AlNaCs₂F₆ (space group Fm3̄m, no. 225) / HSE06 / computed band gap 9.37 eV
CaH₅B (space group Pmn2₁, no. 31) / HSE06 / computed band gap 4.30 eV
PdSr₇ (space group I4/m, no. 87) / r2SCAN / computed band gap 0.00 eV
RbAgI2 (space group Cmcm) / HSE06 / computed band gap 3.12 eV
Cr₂MnSe₄ (space group C2/m, no. 12) / r2SCAN+rVV10 / computed band gap 0.61 eV
Au₂MgO₄ (space group I4₁/a, no. 88) / r2SCAN+rVV10 / computed band gap 1.49 eV
chalcopyrite ZnSiAs2 (space group I-42d) / G0W0 with spin-orbit coupling / computed band gap 1.86 eV; vs measured: band gap 1.7 eV (chalcopyrite, 298 K)
AlAgRbF₆ (space group Imma, no. 74) / r2SCAN / computed band gap 0.88 eV
Bi₃PbMg₂Rb₃ (space group Pmmn, no. 59) / r2SCAN+rVV10 / computed band gap 0.46 eV
BaSn3 (space group P63/mmc) / r2SCAN / computed band gap 0.00 eV; vs measured: band gap 0 eV (metallic, no gap)
BiLaOSe₂ (space group P4/nmm, no. 129) / HSE06+D3 / computed band gap 0.92 eV
MoV₃SiB₄ (space group Pmmn, no. 59) / PBE / computed band gap 0.00 eV
CrFe₃O₆ (space group R32, no. 155) / r2SCAN+U / computed band gap 2.01 eV
HfBaF₆ (space group R3̄, no. 148) / HSE06 / computed band gap 9.45 eV
NbMoBe4 (space group F-43m) / r2SCAN / computed band gap 0.00 eV
ThNF (space group Pnma, no. 62) / HSE06 / computed band gap 4.49 eV; vs measured: ThNF (R-3m): band gap 3.0 eV (approximate experimental value)
RhCo₂CaB₂ (space group Cmmm, no. 65) / r2SCAN / computed band gap 0.00 eV
Co₅O₈ (space group C2, no. 5) / r2SCAN+U / computed band gap 1.27 eV
TlBO3 (space group Pnma) / r2SCANh / computed band gap 1.18 eV
MnLi₂F₅ (space group P1̄, no. 2) / r2SCAN+rVV10 / computed band gap 1.32 eV
TlMnO3 (space group C2/m) / r2SCAN+U / computed band gap 1.72 eV
elpasolite Cs2NaLuBr6 (space group Fm-3m) / DD-RSH-CAM with spin-orbit coupling / computed band gap 7.30 eV
CuTl₂PS₄ (space group C2, no. 5) / HSE06 / computed band gap 2.28 eV
Ni₃Cl₈ (space group P3̄m1, no. 164) / r2SCAN / computed band gap 0.60 eV